[rigid-ion Morse (force field)] rutile GeO2: volume = 9.4 Å³/atom; vs lab value: volume 9.21 Å³/atom (diffraction)